crystal  space group  system  method  remark  result  expt.
ZrGeO4  P-4m2, No. 115  -  LDA  doubtful  harmonic mean of the directional hole effective masses 1.501 m_0  -
chalcopyrite MgSiN2  -  -  PBE+D3(BJ)  -  formation enthalpy -1.26 eV per atom  -
Rb2CdHfSe4  P-6m2  -  PET-OMat-S (machine-learned potential)  -  volume 35.8 Å³ per atom  -
GeSiO4  C2221  +1% uniaxial strain along [001]  PBEsol  -  calculated direct band gap 4.159 eV  -
InScY2N4  P2/m, No. 10  -1.5% (010) biaxial strain  MACE-MPA-0+D3(BJ) (machine-learned potential)  -  lowest optical-branch frequency at the BZ center (negative for an imaginary mode) 114.3 cm⁻¹  -
Hf2Sb  P4/nmm, No. 129  -  rVV10  -  volume 22.6 Å³ per atom  -
Co4Fe2SbSi  R-3m, No. 166  -  PW91  -  DOS within ~0.2 eV of EF 0.605 states/eV per atom; degree of spin polarisation around EF -23.95 %; maximum atom-resolved spin moment 2.710 μB  -
HgCdCs2Cl6  Fm-3m, No. 225  -  WC  doubtful  harmonic mean of the directional hole effective masses 0.516 m_0  -
FeReAs  P-62m, No. 189  5 GPa  PBE  -  change in cell volume -1.906 %  -
SnGe  P-6m2, No. 187  +2% (11-20) biaxial strain  PBEsol  -  DOS within ~0.2 eV of EF 0.069 states/eV per atom; strain-induced change in total energy 7.470 meV/atom; average in-plane stress (tensile positive) 2.122 GPa  -
ZrWTiC2  R3m, No. 160  -  PET-OMat-S (machine-learned potential)  -  Hill-averaged shear modulus GH 117.0 GPa; Hill-averaged Young's modulus 295.8 GPa; elastic constant C11 397.4 GPa; elastic constant C12 109.1 GPa; elastic constant C13 125.2 GPa; elastic constant C33 369.3 GPa  -
CoFe  Pm-3m  at 6 GPa  CHGNet 0.3.0 (machine-learned potential)  -  volume 11.0 Å³ per atom  CoFe (Pm-3m) at ambient pressure: volume 11.66 Å³/atom (diffraction)
Cd2SSe  P63mc  -  PBEsol  -  ρ 5.265 g/cm^3; nearest-neighbor distance averaged over all atoms 2.554 Å; cell parameter a 4.215 Å; unit-cell edge length c 13.77 Å; mean bond length between the Cd site and its 4 nearest neighbours 2.582 Å  -
Cu2HOI  Pnma  at 4 GPa  HSE06  -  calculated band-gap energy 2.63 eV  -
TiSi  Fm-3m, No. 225  -  PBEsol  -  formation enthalpy -0.49 eV per atom  TiSi (Pnma): formation enthalpy -164.6 kJ/mol (298 K)
ZnCaSeTe  P3m1, No. 156  -  MACE-MPA-0 (machine-learned potential)  -  Hill-averaged shear modulus GH 7.37 GPa; Hill-averaged Young's modulus 20.64 GPa; elastic constant C11 46.69 GPa; elastic constant C12 26.18 GPa; elastic constant C13 28.36 GPa; elastic constant C33 54.51 GPa  -
InCu2ScO4  P-3m1, No. 164  -  PBE+U+D3(BJ)-ATM  -  lowest optical-branch frequency at the BZ center (negative for an imaginary mode) 37.93 cm⁻¹  -
Pb3Hg3Se2Te4  P3m1  -  PBE+D3(BJ)  -  calculated direct band gap 0.263 eV  -
GeS  -  sheet, +3% biaxial strain in its plane  rSCAN  doubtful: it relaxed to a cell whose proportions differ from the given one's by over 8%  electron affinity χ 3.29 eV  -
ZrN  P63/mmc  +1.5% shear strain between [11-20] and [0001]  PBE  -  DOS within ~0.2 eV of EF 0.274 states/eV per atom; strain-induced change in total energy 0.935 meV/atom; shear stress τ 1.641 GPa  -
AlGa2As3  I-4m2, No. 119  -  PBE  -  CBM effective mass 0.04 m_0  -
B6N5Sb  P-62m, No. 189  -  GFN1-xTB (tight binding)  -  calculated band-gap energy 0.27 eV  -
Ta3NbC4  C2/m  +1.6% uniaxial strain along [010]  PBEsol  -  DOS within ~0.2 eV of EF 0.337 states/eV per atom; strain-induced change in total energy 4.172 meV/atom; uniaxial stress (tension positive) 8.043 GPa  -
MgCo6P4  P-6m2  -  PBEsol  -  formation enthalpy -0.74 eV per atom  -
InSc2N3  Immm  on the lattice of YSc2N3  PBE  -  calculated band-gap energy 1.10 eV  -
TaLa2SbO8  Cm, No. 8  -1% (010) biaxial strain  r2SCAN  -  CBM effective mass 1.51 m_0  -
AlGaN2  P3m1, No. 156  -  revPBE+D3(BJ)  -  harmonic mean of the directional hole effective masses 0.645 m_0  -
zinc blende GaP  F-43m, No. 216  -  PET-OMat-S (machine-learned potential)  -  Hill-averaged shear modulus GH 49.76 GPa; Hill-averaged Young's modulus 122.3 GPa; elastic constant C11 122.1 GPa; elastic constant C12 51.54 GPa; elastic constant C44 62.67 GPa; Hill-averaged Poisson ratio 0.229  shear modulus 58 GPa (zincblende, isotropic polycrystal average), Young's modulus 142 GPa, C11 140.5 GPa (298 K), C12 62.5 GPa (cubic, single crystal), C44 70.47 GPa (zincblende, single crystal, 300 K, n-type, 1-8e16 cm-3), Poisson's ratio 0.31 (single crystal)
Ni2Pd2GeSi3  Pm, No. 6  +1.5% (001) biaxial strain  PBEsol  -  volume 13.7 Å³ per atom  -
MoTiZrC  P-6m2, No. 187  -  PBEsol  -  volume 14.5 Å³ per atom  -
AlRbO2  Pna2_1, No. 33  -1% (001) biaxial strain  PBE  -  CBM effective mass 0.39 m_0  -
AuPdAl2  Fm-3m, No. 225  in the Li2PdAu lattice  LDA  -  DOS within ~0.2 eV of EF 0.191 states/eV per atom; Hill-averaged shear modulus GH 68.52 GPa; Hill-averaged Young's modulus 190.9 GPa; elastic constant C11 333.5 GPa; elastic constant C12 278.5 GPa; elastic constant C44 124.1 GPa  -